Simulation summary

Task: estimate the PBEsol result for an ultrathin sheet of C2P2Te.
Answer: lattice parameter a 2.990 Å, length of lattice vector b 5.158 Å, mean NN distance 1.983 Å, thickness t measured between outermost atomic centres 6.310 Å and average nearest-neighbor distance around P (CN = 3) 1.881 Å

Q: What does LDA give for B3N2P (Cm)?
A: The calculated largest E_g near the Fermi energy is 0.984 eV and the calculated electronic gap between occupied and empty levels is 0.984 eV.

Task: estimate the LDA result for the (11-20) surface of wurtzite ZnO (P63mc) (6.6 Å film) (remark: doubtful: it includes the strain energy of another functional's geometry).
Answer: E_surf 1.1 J m⁻²

Q: What does PBE give for a neutral P vacancy defect (site 3 of 3) in GaAl3P3As (Pmm2) (32 atoms per supercell) (remark: doubtful)?
A: The total magnetic moment per cell is 0.339 μ_B and the largest on-site spin moment is 0.044 μ_B.

Q: What does EAM (force field) give for AuAg6 (R-3)?
A: The average volume per atom is 17 A^3/atom.

Q: What does rigid-ion Morse (force field) give for a (001) slab of ordered Zr0.5Ti0.5O2 (P2/c) (t_film = 7.6 Å)?
A: The E_surf is 1.4 J m⁻².

Q: What does PBEsol give for a (11-20) slab of ordered Cd0.5Zn0.5O (R3m) (t_film = 10.1 Å)?
A: The E_vac − E_VBM is 5.7 eV.

Q: What does PBEsol give for RuVO4 (Cmmm)?
A: The calculated E_g is 0.0 eV.

Task: estimate the PBE0@PBE result for a (10-10) slab of wurtzite gallium(III) phosphide (t_film = 16.8 Å).
Answer: calculated E_g (direct) 2.892 eV
As measured, GaP (P63mc) has a band gap of 2.19 eV (nanostructure, film, 10 K, photoluminescence excitation).

Task: estimate the SevenNet-l3i5 (machine-learned potential) result for an O substitutional on N in boron nitride (F-43m) (1 out of 27).
Answer: ΔE_sub -1.2 eV

Q: What does rev-vdW-DF2 give for a (001) slab of RuIr (Pmmn) (t_film = 14.2 Å)?
A: The calculated E_g is 0.0 eV.

Q: What does PBEsol give for an Al substitutional on Zn (site 3 of 3) in ordered Mg0.5Zn0.5O (C2) (1 out of 9)?
A: The ΔE_sub is -2.5 eV.

Task: estimate the HSE06@PBE result for GaAlO3 (P1).
Answer: calculated largest E_g near the Fermi energy 5.067 eV and calculated electronic gap between occupied and empty levels 5.067 eV
When GaAlO3 (alloy, R-3c) is measured, the band gap is 6.45 eV (film, XPS energy-loss onset).

Q: What does PBE give for a (110) slab of Al3Sb2P (Cmc2_1) (t_film = 12.5 Å)?
A: The conduction band minimum below the vacuum level is 3.9 eV.

Q: What does PBE give for a neutral Si vacancy defect (site 2 of 2) in ordered Ge0.5Si2.5N4 (I-4) (28-atom host supercell, chemical potentials taken from the elemental phases)?
A: The defect formation enthalpy ΔH_f is 9.7 eV.

Q: What does LDA give for ordered Hf0.5Zr0.5N (P4/nmm)?
A: The DOS near E_F (about ±0.4 eV) is 0.298 states/eV per atom.

Q: What does PBEsol give for the (10-10) surface of hexagonal NiSe (P63/mmc) (9.5 Å film)?
A: The E_surf is 0.6 J m⁻².

Q: What does LDA give for In3Ga2AlSb6 (Pm)?
A: The alloy formation enthalpy from the Pm parent compounds In5AlSb6 and Ga5AlSb6 is 7.132 meV atom⁻¹.

Task: estimate the rev-vdW-DF2 result for a neutral Se-on-Pt antisite in TaPtSe4 (P-3m1) (24 atoms per supercell).
Answer: avg. 1NN radial relaxation around the defect (+ outward, − inward) 0.125 Å and maximum displacement of a host atom from its unrelaxed position 0.127 Å

Q: What does HSE06 give for a (10-10) slab of InAlO3 (P6_3/mmc) (t_film = 8.5 Å)?
A: The E_vac − E_VBM is 6.8 eV.

Task: estimate the HSE06@PBE result for WTeMo2O12 (Imm2).
Answer: calculated E_g 2.8 eV

Q: What does r2SCAN+D3(BJ) give for ordered MoS0.5Se1.5 (P2/m)?
A: The mean spacing of neighbouring layers is 6.434 Å.

Task: estimate the PBEsol+D3 result for the (0001) surface of alpha-quartz SiO2 (P3221) (5.5 Å film) (remark: doubtful: it includes the strain energy of another functional's geometry).
Answer: E_surf 2.4 J m⁻²
Measurements on SiO2 (quartz, P3121) find a mean surface energy of 0.78 J/m² (powder).

Task: estimate the PBEsol+D3(BJ) result for AgCu2Sn (Ama2).
Answer: DOS near E_F (about ±0.2 eV) 0.272 states/eV per atom

Q: What does MS2 give for a (311) surface slab of aluminium (approximately 11 Å thick)?
A: The workfunction is 4.3 eV.

Q: What does PBEsol give for a (110) slab of blue gold (AuIn2) (t_film = 11.5 Å)?
A: The mean NN distance is 2.812 Å, the distance between the top and bottom atomic planes of the slab is 9.532 Å and the closest atom–atom distance is 2.774 Å.

Q: What does PBE+D3(BJ) give for a Fe substitutional on Al (site 2 of 4) in ordered AlSe0.5S0.5 (R3m) (6.25% Fe-doped) (remark: doubtful: the moment doesn't fit the electron count, so bands are partly filled on this k-mesh)?
A: The total magnetic moment per cell is 3.171 μ_B and the largest on-site spin moment is 2.793 μ_B.

Task: estimate the revPBE result for a (001) slab of FeB-type manganese monoboride (t_film = 8.2 Å).
Answer: DOS near E_F (about ±0.2 eV) 0.634 states/eV per atom, spin polarization near the Fermi level 31.51 % and largest on-site spin moment 2.361 μ_B

Q: What does PBE+D3(BJ) give for a neutral Ti vacancy defect (site 1 of 2) in LiTi3Se6 (P-3m1) (30 atoms per supercell)?
A: The DOS near E_F (about ±0.4 eV) is 0.444 states/eV per atom.

Q: What does r2SCAN+rVV10 give for an ultrathin sheet of platinum(IV) sulfide (P-3m1) (1-layer-thick film)?
A: The calculated E_g (direct) is 2.153 eV.

Q: What does LDA give for NbMoRu6 (P4/mmm) (at a (001) biaxial strain of +2%)?
A: The DOS near E_F (about ±0.4 eV) is 1.060 states/eV per atom.

Q: What does PBE give for O substituting for N in TaNbCN (P3m1) (under -0.5% of biaxial strain in the (0001) plane, 11.1% O)?
A: The DOS near E_F (about ±0.4 eV) is 0.382 states/eV per atom.